First-principles data

When Ca₅Sr₃As₄ in C2 (+3.38% shear strain between [010] and [001]) is calculated with MACE-MPA-0+D3(BJ) (machine-learned potential), the frequency of the lowest Γ-point optical mode (negative values denote imaginary frequencies) is 45.96 cm^-1.

We ran rigid-ion Morse (force field) on ilmenite-type TiNiO₃ (+3% uniaxial strain along [1-100]) (remark: not the ground state) and found that its strain energy per atom is 7.147 meV atom⁻¹ and its uniaxial tensile stress (negative in compression) is 7.173 GPa.

Measurements on Sn2S3 (Pnma) find a formation enthalpy of -254.5 kJ/mol (powder, 298 K, Knudsen effusion mass loss). When Sn₂S₃ in C2/m is calculated with DFT (LDA), the formation energy from the elements is -0.48 eV/atom.

When TlLiO in R-3m is calculated with vdW-DF3-opt1, the cell volume per atom is 15.2 Å³ per atom.

When SnHfO₄ in Pmn2₁ is calculated with DFT-PBEsol, the bulk modulus is 200 GPa.

We ran vdW-DF-cx on Bi₂Ba₂O₇ in Imma and found that its theoretical band gap is 0.32 eV.

When Al₄NAsSb₂ in R3m is calculated with DFT (r2SCAN), the formation energy from the elements is -0.21 eV/atom.

We ran SOGGA11 on Zr₃HfN₄ in Pmmm and found that its cell volume per atom is 11.8 Å³ per atom.